DFT results

formula; space group; experiment; method; result
tetragonal Ag₃CuF₆; No. 87; -; r2SCAN+rVV10; volume per atom 13.2 A^3/atom
tetragonal In₃NaSe₄; No. 97; -; r2SCAN; total magnetic moment per atom 0.00 μ_B/atom
tetragonal O₃Zr₈; No. 139; -; r2SCAN; "rigidity modulus 62 GPa; modulus of elasticity 164 GPa"
tetragonal HoIr₂Si; No. 141; -; PBE; heat of formation -1.01 eV/atom
tetragonal AlF₆Ni; No. 123; -; r2SCAN+U; computed band gap 0.00 eV
cubic Ca₂CdPb; No. 225; -; r2SCAN; bulk modulus 37 GPa
LiNbO3; Cmcm; LiNbO3 (R3c): volume = 10.62 Å³/atom (293 K, diffraction); r2SCAN+rVV10; volume per atom 11.4 A^3/atom
ZnP2O6; C2; -; DD-r2SCANH with spin-orbit coupling; computed band gap 9.39 eV
kutnahorite (C₂CaMnO₆); -; -; PBEsol+U+V; "d character of the VBM (PBEsol+U+V) 14 %; mean U_LR 6.91 eV; linear-response inter-site V averaged over the ligands 1.03 eV"
trigonal Hf₂N₃Na; No. 164; -; PBE; total magnetic moment per atom 0.00 μ_B/atom
rhombohedral CFO₃Rb₃; No. 167; -; PBE; computed Eg (direct) 3.45 eV
triclinic BrClPt; No. 2; -; HSE06; computed Eg (direct) 2.68 eV